We ran DFT-PBEsol on delafossite AgInO$_{2}$ [R-3m, No. 166] and found that its unit-cell edge length a is 3.282 angstrom and its c-axis lattice parameter is 18.810 angstrom. As measured, AgInO2 (R-3m) has a = 3.277, c = 18.878 Å (diffraction).

We ran LAK on B2 LuPd and found that its unit-cell edge length a is 3.478 angstrom. Experiment gives it a = 3.422 Å (diffraction).

When zircon-type YbPO$_{4}$ is calculated with AM05, the unit-cell edge length a is 6.862 angstrom and the c-axis lattice parameter is 5.990 angstrom. When it is measured, a = 6.816, c = 5.966 Å (tetragonal).

We ran PBE+D3 on cotunnite-type SrH$_{2}$ and found that its unit-cell edge length a is 6.257 angstrom, its lattice constant b is 3.810 angstrom and its c-axis lattice parameter is 7.218 angstrom. Measurements on it find a = 6.361, b = 3.857, c = 7.303 Å (293 K, diffraction, on the paper's own axes).

We ran DFT-PBE on CuHg(SeO3)2 [P21/c] (remark: it relaxed far from the starting structure) and found that its unit-cell edge length a is 7.520 angstrom, its lattice constant b is 11.925 angstrom, its c-axis lattice parameter is 8.041 angstrom and its lattice parameter β is 98.62 °.

When Ni2TiIn [Fm-3m] is calculated with revPBE+D3, the unit-cell edge length a is 6.019 angstrom. In the lab, Ni2TiIn (Fm-3m) shows a = 6.099 Å (Cu2MnAl type).

We ran revTPSS on rhombohedral Bi$_{2}$Te$_{3}$ [R-3m, No. 166] and found that its unit-cell edge length a is 4.383 angstrom and its c-axis lattice parameter is 31.498 angstrom. As measured, it has a = 4.383, c = 30.487 Å (293 K, maximum-melting composition, slightly Bi-rich).

When Ca2Fe2O5 [Pnma] is calculated with r²SCAN+D3, the unit-cell edge length a is 5.406 angstrom, the lattice constant b is 14.637 angstrom and the c-axis lattice parameter is 5.559 angstrom. As measured, it has a = 5.425, b = 14.784, c = 5.593 Å (300 K, diffraction, on the paper's own axes).

When berthierite (FeSb$_{2}$S$_{4}$) is calculated with r²SCAN+rVV10, the unit-cell edge length a is 11.452 angstrom, the lattice constant b is 3.747 angstrom and the c-axis lattice parameter is 14.103 angstrom. Experiment gives it a = 11.385, b = 3.765, c = 14.147 Å (orthorhombic berthierite, Pnma setting, powder XRD, on the paper's own axes).

When AlB2-type TaB$_{2}$ is calculated with r²SCAN+D4, the unit-cell edge length a is 3.086 angstrom and the c-axis lattice parameter is 3.292 angstrom. Experimentally, TaB2 (P6/mmm) has a = 3.098 Å (hexagonal).

We ran DFT-r2SCAN on KCN [Pmmn] and found that its unit-cell edge length a is 4.208 angstrom, its lattice constant b is 6.079 angstrom and its c-axis lattice parameter is 5.283 angstrom. Experiment gives it a = 4.187 Å (45 K, time-of-flight neutron powder diffraction, on the paper's own axes).

We ran LAK on α-MgH$_{2}$ [P4$_{2}$/mnm, No. 136] and found that its unit-cell edge length a is 4.502 angstrom and its c-axis lattice parameter is 2.980 angstrom. Experiment gives MgH2 (P42/mnm) a = 4.518, c = 3.023 Å (300 K, synchrotron powder XRD).

We ran DFT-HSE06 on Au and found that its unit-cell edge length a is 4.126 angstrom. In experiments on it, a = 4.079 Å (fcc, 298 K, X-ray diffraction).

We ran OFR2 on thiospinel FeCr$_{2}$S$_{4}$ and found that its unit-cell edge length a is 9.837 angstrom. In experiments on it, a = 9.997 Å (normal spinel, x-ray powder diffraction).

When P-phase NaNbO3 [Pbcm] is calculated with DFT-PBE, the unit-cell edge length a is 5.570 angstrom, the lattice constant b is 5.651 angstrom and the c-axis lattice parameter is 15.582 angstrom. As measured, NaNbO3 (Pbcm) has a = 3.898 Å (perovskite, on the paper's own axes).

We ran r²SCAN+D3 on pyrochlore Yb$_{2}$Ti$_{2}$O$_{7}$ and found that its unit-cell edge length a is 9.987 angstrom. As measured, it has a = 10.007 Å (cubic pyrochlore, 100 K, neutron powder diffraction).

When ferruccite (NaBF4) [Cmcm] is calculated with BEEF-vdW, the unit-cell edge length a is 6.935 angstrom, the lattice constant b is 6.365 angstrom and the c-axis lattice parameter is 6.927 angstrom. Experimentally, NaBF4 (Cmcm) has a = 6.842, b = 6.272, c = 6.795 Å (293 K, synchrotron powder XRD, on the paper's own axes).

We ran PBE+D3 on gray As [R-3m, No. 166] and found that its unit-cell edge length a is 3.782 angstrom and its c-axis lattice parameter is 10.140 angstrom. When As (R-3m) is measured, a = 3.76, c = 10.548 Å (α (metallic, rhombohedral), 299 K).

We ran optB86b-vdW on MnB$_{4}$ [P2$_{1}$/c, No. 14] and found that its unit-cell edge length a is 5.434 angstrom, its lattice constant b is 5.350 angstrom, its c-axis lattice parameter is 5.467 angstrom and its lattice parameter β is 114.87 °. In the lab, it shows a = 5.476, b = 5.367, c = 5.502 Å (monoclinic, Peierls-distorted, single crystal, 300 K, P21/c setting, single-crystal X-ray diffraction, on the paper's own axes).

We ran rVV10 on CsNbB2O6 [Pmn21] and found that its unit-cell edge length a is 7.612 angstrom, its lattice constant b is 4.003 angstrom and its c-axis lattice parameter is 9.774 angstrom. As measured, it has a = 7.527, b = 3.988, c = 9.717 Å (diffraction, on the paper's own axes).

We ran vdW-DF2 on CeB6 [Pm-3m] and found that its unit-cell edge length a is 4.168 angstrom. Measurements on CeB6 (Pm-3m) find a = 4.14 Å (CaB6 type (D21)).

We ran DFT-PBE on kagome-staircase Ni$_{3}$V$_{2}$O$_{8}$ and found that its unit-cell edge length a is 5.922 angstrom, its lattice constant b is 11.477 angstrom and its c-axis lattice parameter is 8.259 angstrom. In the lab, it shows a = 5.932, b = 11.385, c = 8.239 Å (299 K, diffraction, on the paper's own axes).

When Ti3GeC2 [P63/mmc] is calculated with PBE0, the unit-cell edge length a is 3.068 angstrom and the c-axis lattice parameter is 17.765 angstrom. When it is measured, a = 3.07, c = 17.76 Å.

We ran revPBE on KV$_{4}$O$_{10}$ [Cmcm, No. 63] (remark: it relaxed far from the starting structure) and found that its unit-cell edge length a is 3.661 angstrom, its lattice constant b is 11.451 angstrom and its c-axis lattice parameter is 24.814 angstrom. In experiments on it, a = 3.678, b = 11.612, c = 18.633 Å (diffraction, on the paper's own axes).